When MnSn (C2/m) is calculated with r2SCAN, the density is 7.240 g/cm³, the mean distance to the nearest neighbour is 2.756 Å, the lattice constant a is 13.19 Å, the lattice constant b is 4.477 Å, the lattice constant c is 5.579 Å and the β of the conventional cell is 104.7 °.

We ran r2SCAN on Sn2SbTeSe3 (C2) and found that its density of states within about 0.4 eV of the Fermi level is 0.323 states/eV per atom.

As measured, unstrained CrB2 (hexagonal C32 (AlB2-type), P6/mmm) has an ordered moment of 0.5 μB (single crystal, for Cr, neutron scattering). When AlB2-type CrB2 (P6/mmm) (+1.5% biaxial strain in the (0001) plane) is calculated with r2SCAN, the density of states within about 0.2 eV of the Fermi level is 0.358 states/eV per atom, the mean Fermi velocity is 3.612 10⁵ m/s, the spin polarisation near the Fermi level is 61.69 % and the largest spin moment on one atom is 2.212 μB.

When ZrTaAg8 (Cmmm) is calculated with LDA, the density of states within about 0.2 eV of the Fermi level is 0.580 states/eV per atom.